Computed values

When the point defect Ga_Sn in La1 Rh1 Sn1 (P31m) (site fraction 1/9) is calculated with HISS, the density of states N(E) averaged over approximately E_F ± 0.4 eV is 0.477 states/eV per atom. When As4 Te3 (R-3m) is calculated with HSE06+D3(BJ) (remark: doubtful), the density of states N(E) averaged over approximately E_F ± 0.4 eV is 0.187 states/eV per atom. When the point defect Va_P[0] (site 2 of 5) in Al3 Ga3 P5 Sb1 (Cm) (vs. pure elements, 36 atoms/cell) is calculated with GGA-PBEsol, the E_form is 3.80 eV. We ran GGA-PBEsol on the (100) surface of HfGeO4 (P-421m) (9.2 Å film) and found that its ionization potential is 7.57 eV. When AlB2-type thorium disilicide(10-11) surface (10.7 Å thin film) is calculated with HISS, the computed energy band gap is 0.00 eV. As measured, bulk ThSi2 (β, P6/mmm) has a band gap of 0 eV (a metal, no gap). We ran HISS on the point defect Sb_As[0] (next to 1 Ga and 3 In) in As2 Ga1 In6 Sb5 (Cm) (42-atom supercell) and found that its computed gap between the highest occupied and lowest unoccupied levels is 0.000 eV. We ran GGA-PBEsol on a (001) surface slab of Ge1 Nb1 Sc1 (approximately 7 Å thick, indexed in the ordered unit cell, with Sb on the outermost Sc sites) and found that its E_vac − E_F is 3.93 eV. When KNaCdPbS4 (C2) is calculated with TPSSh, the computed energy band gap is 2.14 eV. We ran LDA on the (101) surface of PtPd2Al (I4/mcm) (11.1 Å film) and found that its E_vac − E_F is 5.24 eV. When the point defect Va_W[0] in Ru3 Ta4 W1 (I4/mmm) (vs. pure elements, 32 atoms/cell) is calculated with r2SCAN+D3(BJ)+SOC (remark: doubtful: it includes the strain energy of another functional's geometry), the E_form is 1.97 eV. When Al2 As1 Ga2 Sb3 (Cm) is calculated with HSE06, the volume is 27.5 Å³ per atom. We ran GGA-PBEsol on Ga2 La1 Pd1 Pt1 (P4/nmm) and found that its formation enthalpy is -0.93 eV/atom. When Ag5 Bi1 Pd6 (Cmmm) is calculated with GGA-PBEsol, the minimum optical phonon frequency ω_min at the Γ point (imaginary modes negative) is 73.16 cm-1. We ran r²SCAN on the point defect Pb_Ba in Ba1 S3 Te1 (Pnma) (site fraction 1/8) and found that its ΔE_sub is 4.35 eV. When Sn substituting for Cu (site 2 of 2) in Cu3SbS4 (Pmn21) (1 in 12) is calculated with r²SCAN, the density of states N(E) averaged over approximately E_F ± 0.4 eV is 0.391 states/eV per atom. When the point defect Cu_Co in Co1 Ni1 Ti1 Zn1 (I-4m2) (site fraction 1/8) is calculated with HSE06, the density of states N(E) averaged over approximately E_F ± 0.4 eV is 0.386 states/eV per atom. When Mg2NF (Fd-3m) is calculated with HSE06, the volume is 11.0 Å³ per atom. As measured, Mg2NF (I41/amd) has a volume of 11.00 Å³/atom (diffraction). We ran HSE06 on a neutral Zn-on-Sb antisite (4-fold site) in Ca3Cu2Zn2Sb4 (P-3m1) (44-atom cell) and found that its density of states N(E) averaged over approximately E_F ± 0.4 eV is 0.141 states/eV per atom. We ran r²SCAN on the point defect Bi_Ti in C54-titanium disilicide (site fraction 1/12) and found that its density of states N(E) averaged over approximately E_F ± 0.4 eV is 0.373 states/eV per atom. When the point defect Va_S[0] (next to 3 Cd and 1 Mg) in Cd3 Mg3 S4 Te2 (Pm) (24-atom supercell) is calculated with HSE06, the computed largest gap near E_F is 1.365 eV and the computed gap between the highest occupied and lowest unoccupied levels is 1.365 eV. When RuCo (P3m1) is calculated with TASK, the density of states N(E) averaged over approximately E_F ± 0.4 eV is 0.953 states/eV per atom, the spin polarization near the Fermi level is -19.64 % and the max. atomic spin moment m_s is 1.886 μ_B. We ran r2SCAN+SOC on DyVO4 (I41/a) and found that its max. atomic spin moment m_s is 4.801 μ_B and its largest single-atom μ_orb (magnitude) is 1.348 μ_B. Experiment gives DyVO4 (phase not stated) an ordered moment of 9.1 μB (for Dy, 1.5 K, Mössbauer spectroscopy). When O1 Sc6 Sn2 (P-3m1) is calculated with HISS, the density of states N(E) averaged over approximately E_F ± 0.2 eV is 0.796 states/eV per atom. We ran N12 on Ga substituting for Zn in Cu2ZnGeTe4 (I-4) (1 in 4) (remark: doubtful: it includes the strain energy of another functional's geometry) and found that its ΔE_sub is 0.32 eV.